orthorhombic chromium monoboride, +1.5% shear, axes [001] and [010] by r2SCAN meta-GGA → average nearest-neighbor distance 1.952 Å, d_min(B–first shell) 1.762 Å, maximum distance from B to its first-shell neighbors 1.778 Å
ScSeF (P63mc) by HSE06 hybrid DFT → calculated VBM–CBM gap 2.9 eV
carbon dioxide-I, at 8 GPa by r2SCAN+D3(BJ) → mean atomic volume 10 Å3/atom [experiment: CO2 (Pa-3) at ambient pressure: volume = 14.82 Å³/atom (150 K, diffraction)]
LaScAl2O6 (Imm2, no. 44), -1.6% (001) biaxial strain by r2SCAN meta-GGA → electron band mass 1.66 m0
Ga5NP4 (Imm2) by GFN1-xTB (tight binding) → arithmetic mean of the Voigt and Reuss shear moduli 39.81 GPa, polycrystalline Young's modulus (Hill) 100.5 GPa, ν_VRH 0.262, estimated Vickers hardness (empirical correlation) 6.011 GPa, longitudinal acoustic velocity (polycrystalline average) 5.598 km s⁻¹, v_t (polycrystal) 3.177 km s⁻¹
YNiGe2 (Cmcm), +3% biaxial strain in the (010) plane by r2SCAN meta-GGA → maximum distance from Ge to its first-shell neighbors 2.505 Å, out-of-plane strain ε_⊥ for the (010) orientation -3.150 %
manganese telluride (P42/mnm, no. 136) by r2SCAN meta-GGA (remark: not the ground state) → highest spin magnetic moment among all atomic sites 4.482 μ_B [experiment: MnTe (NiAs type, P63/mmc): ordered moment = 5 μB (for Mn)]
W2Mo2CrN5 (P3m1) by r2SCAN meta-GGA → mean atomic volume 10 Å3/atom
C14H14Cl2HgN2O (P-1, no. 2) by rVV10 (remark: doubtful: the cell isn't fully relaxed) → directional harmonic mean hole mass ⟨1/m_h*⟩⁻¹ 2.999 m0
Pb3SnSe2Te2 (P4mm, no. 99) by r2SCAN meta-GGA → ΔE_f -0.5 eV atom⁻¹
KZn4Bi3 (P4/mmm) by WC → mean atomic volume 27 Å3/atom
MgV2O5 (Cmcm, no. 63), +2.4% strain applied along the [001] axis by DFT (PBEsol) → calculated VBM–CBM gap 0.5 eV